Computed values

Formula; Space group; Case; Theory; Result; experimental value
K2GeF6; P-3m1; -0.75% uniaxial strain along [0001]; LDA; volume 12.8 Å³ per atom; unstrained K2GeF6 (P-3m1): volume = 14.13 Å³/atom (diffraction)
Sr2TiNbO6; P4/mmm; +1.6% (110) biaxial strain, out-of-plane dimension fixed; GGA-PBE; density of states within about 0.2 eV of the Fermi level 0.220 states/eV per atom; -